Simulation summary

Crystal & Symmetry & System & Theory & Result & measured \\
\hline
Tl₂GeTe₃ & Pnma & temperature: 800 & PET-MAD, by classical dynamics at 300 K & linear thermal expansion at 300 K in dynamics under a universal potential 30.2 10⁻⁶/K & - \\
Cs₂GaH₃ & P6₃mc & - & HSEsol & volume 24.9 Å³ per atom & - \\
Rb₂MnBr₄ & P4/mmm & - & r²SCAN with spin-orbit coupling in second variation & orbital moment of the most magnetic atom in r2SCAN 0.014 μB & - \\
NaBH₄ (sodium tetrahydroborate) & F4̄3m & - & DFT-PBE & volume 10.6 Å³ per atom & - \\
CsCl-type VFe & - & - & DFT-r2SCAN & formation energy -0.06 eV per atom & - \\
TlBiGe₃Te₅ & R3m & - & r²SCAN+rVV10 & magnetic moment 0.00 μB per atom & - \\
Rb₂AgCuCl₆ & I4/mmm & - & HSEsol & volume 25.3 Å³ per atom & - \\
RbCu₂I₃ & Cmcm & - & rev-vdW-DF2 & density 4.87 g/cm³; energy above competing phases 19 meV/atom & - \\
Cs2LiOsO6 & Cm & - & DFT-r2SCAN & density 5.16 g/cm³; cohesive energy 4.23 eV/atom & - \\
Li₂AgSb & F4̄3m & - & DFT-HSE06 & computed least direct gap 0.84 eV & - \\
PtSe2 & P21/c & - & r²SCAN+D4 & computed least direct gap 1.43 eV & - \\
Sc3ZrAl2Si4 & Amm2 & - & DFT-r2SCAN & formation energy -0.72 eV per atom & - \\
Tl₄BaTe₃ & P4/ncc & - & r²SCAN+rVV10 & magnetic moment 0.00 μB per atom & - \\
NaRaAs & P6̄2m & - & r²SCAN+rVV10 & energy given off on taking up O2 7.05 eV per molecule; mass that the first step takes up as O2 1.2 % & - \\
BiZnO₂Cl & P2₁ & - & HSE06+D3 & computed least direct gap 4.59 eV; density 5.89 g/cm³ & - \\
RbPaF₆ & Fm3̄m & - & DD-r²SCANH with spin-orbit coupling & computed band gap 12.27 eV & - \\
RbAgHgTe₂ & I4̄m2 & - & DFT-r2SCAN & volume 32.7 Å³ per atom & - \\
Cs₂UO₂Br₄ (cesium uranyl bromide) & P2₁/c & - & r²SCAN+rVV10 & volume 32.8 Å³ per atom & volume 33.64 Å³/atom (diffraction) \\
PbIF & P4/nmm & - & DFT-HSE06 & computed least direct gap 2.89 eV & - \\
Li₂FeF₄ & I4/mmm & - & r²SCAN+U & magnetic moment 0.00 μB per atom & - \\
Rb₂CrBr₂Cl₂ & Cmce & - & r²SCAN+U & formation energy -1.76 eV per atom & - \\
La2Co2I & P63/mmc & double counting: fixed, kelvin: 600 & PBEsol+DMFT at 600 K with a fixed double counting, paramagnetic & paramagnet's gap by DMFT 0.0 eV; mass enhancement by DMFT 1.3; electronic heat capacity coefficient γ by DMFT, per formula unit 13.7 mJ/(mol K²); paramagnet's largest lasting local moment along one axis by DMFT 0.4 μB; largest instantaneous local moment along one axis by DMFT 1.50 μB & - \\
DyPt₂Al & P6₃/mmc & - & DFT-r2SCAN & formation energy -1.29 eV per atom & - \\
SrCrHO2 & P4/mmm & - & DFT-PBE & largest atomic moment 2.01 μB; magnetisation 0.00 T; size of the spin polarisation at Fermi level 0.0 %; lead of parallel spins over the best other order -210 meV per magnetic atom & - \\
KNaCl2 & R-3m & - & r²SCAN+rVV10 & volume 25.7 Å³ per atom & - \\
Zn₃Se₃·8H₂O & P2₁ & - & r²SCAN+rVV10 & formation energy -0.98 eV per atom & - \\
SrLaRuO₄ & I4mm & double counting: following, kelvin: 600 & PBEsol+DMFT at 600 K, paramagnetic & paramagnet's gap by DMFT 0.0 eV; mass enhancement by DMFT 1.8; electronic heat capacity coefficient γ by DMFT, per formula unit 22.8 mJ/(mol K²); paramagnet's largest lasting local moment along one axis by DMFT 0.5 μB; largest instantaneous local moment along one axis by DMFT 1.36 μB & - \\
AcIr₄B₄ & P4₂/n & - & DFT-r2SCAN & formation energy -0.58 eV per atom & - \\
cubic perovskite YRh₃B & - & - & DFT-r2SCAN & density 9.32 g/cm³; energy above competing phases -52 meV/atom; cohesive energy 6.15 eV/atom; states at Fermi level 0.60 per eV per atom & - \\
chalcopyrite AgInSe2 & I-42d & - & DFT-PBE & density 5.46 g/cm³; energy above competing phases -46 meV/atom; cohesive energy 2.94 eV/atom; states at Fermi level 0.00 per eV per atom & density 5.81 g/cm³ (chalcopyrite, X-ray), cohesive energy 3.122 eV per atom (heat of atomization) \\
Fe₄BeB & P4/mcc & transition: Curie & PBE linear response, mean field & mean-field Curie temperature by linear response 1363 K & - \\
BiB₂AsO₆ & P2₁ & - & HSE06, of the electrons alone, at long wavelengths & refractive index 1.470; birefringence 0.010 & - \\